Simulation summary

Q: What does rev-vdW-DF2 give for TaReTe4 (space group P-6m2) (pressure: 4 GPa)?
A: The lattice constant a is 3.577 Å, the lattice constant c is 13.01 Å, the density is 10.11 g/cm³, the mean distance to the nearest neighbour is 2.731 Å and the mean distance from the Ta site to its 6 nearest neighbours is 2.770 Å.

Task: estimate the GGA-PBE result for PtAgCu4 (space group Pm).
Answer: volume 13.5 Å³ per atom

Q: What does GFN1-xTB (tight binding) give for Ge5Si3 (space group P3m1)?
A: The volume is 23.3 Å³ per atom.

Task: estimate the PET-MAD-S 1.6 (machine-learned potential) result for 6R-CaGe2 (space group R-3m).
Answer: volume 23.5 Å³ per atom

Task: estimate the rev-vdW-DF2 result for 1T-HfSe2 (uniaxial strain ε = -0.5% along [11-20]).
Answer: calculated smallest direct gap 1.419 eV
Experimentally, unstrained HfSe2 (1T, P-3m1) has a smallest direct gap of 2.02 eV (reflectivity).

Q: What does GGA-PBEsol give for GeSi3 (space group P-6m2) (ε_biax = +1.5% in the (11-20) plane, all other strains zero)?
A: The mean distance to the nearest neighbour is 2.390 Å, the shortest distance from Si to its first shell of neighbours is 2.383 Å and the longest distance from Si to its first shell of neighbours is 2.450 Å.

Task: estimate the GGA-PBEsol result for ZrOSe (space group F-43m).
Answer: calculated smallest direct gap 1.272 eV

Task: estimate the DFT-LDA result for Ga4NPAs2 (space group Pmm2) (remark: doubtful: it includes the strain energy of another functional's geometry).
Answer: energy of formation 0.21 eV per atom